Computed values

When ZrO2 (P42/nmc) is calculated with PET-MAD-S 1.6 (machine-learned potential), the average volume per atom is 11.3 Å^3/atom. As measured, it has a volume of 11.16 Å³/atom (diffraction).

When rhombohedral PbSnI6 (R3) (-2.4% [11-20] uniaxial strain) is calculated with r²SCAN+D3(BJ), the average volume per atom is 41.9 Å^3/atom.

When BaSrCaMgGe2O8 (P3m1) is calculated with DFT-PBE, the average volume per atom is 14.1 Å^3/atom.

When orthorhombic BiPb2TaO6 (Pmm2) is calculated with SevenNet-l3i5 (machine-learned potential), the average volume per atom is 17.5 Å^3/atom.

When Cu2O (Pn-3m) is calculated with DFT-PBE, the average volume per atom is 13.4 Å^3/atom. Measurements on Cu2O (Pn-3m) find a volume of 12.97 Å³/atom (diffraction).

When tetragonal Ru4NiSi10 (I4/m) is calculated with MACE-MPA-0 (machine-learned potential), the average volume per atom is 14.3 Å^3/atom.

We ran PBE+U on BaSrTi2O6 (Fm-3m) (+2.4% biaxial strain in the (110) plane) and found that its average volume per atom is 13.5 Å^3/atom.

When zinc-blende GaN (F-43m) (-1.2% biaxial strain in the (110) plane) is calculated with PET-OMat-S (machine-learned potential), the average volume per atom is 11.5 Å^3/atom. In the lab, unstrained GaN (P63mc) shows a volume of 11.52 Å³/atom (diffraction).

When hexagonal close-packed Li is calculated with DFT-PBEsol, the average volume per atom is 20.1 Å^3/atom. Measurements on Li (P63/mmc) find a volume of 21.34 Å³/atom (78 K, diffraction).

When wurtzite CdTe (P63mc) is calculated with DFT-PBEsol, the average volume per atom is 33.9 Å^3/atom. Measurements on CdTe (F-43m) find a volume of 34.01 Å³/atom (diffraction).

When tetragonal Pb2ZnF6 (I4/mmm) (under an applied pressure of 2.5 GPa) is calculated with rVV10, the average volume per atom is 13.8 Å^3/atom.

We ran PET-OMat-S (machine-learned potential) on post-perovskite CaIrO3 (biaxial ε∥ = +1%, (001) plane) and found that its average volume per atom is 11.8 Å^3/atom. Experimentally, unstrained CaIrO3 (Cmcm) has a volume of 11.34 Å³/atom (diffraction).

When NbWMo2S8 (P3m1) (-1% biaxial strain in the (0001) plane) is calculated with GFN1-xTB (tight binding), the average volume per atom is 16.9 Å^3/atom.

We ran DFT-PBEsol on AuCu3-type YIn3 and found that its average volume per atom is 23.8 Å^3/atom. When it is measured, the volume is 24.33 Å³/atom (diffraction).

We ran PET-OMat-S (machine-learned potential) on orthorhombic VW3Si8 (Immm) and found that its average volume per atom is 13.5 Å^3/atom.

When triclinic ordered Al0.5Ga0.5As (P1) is calculated with GFN1-xTB (tight binding), the average volume per atom is 22.8 Å^3/atom.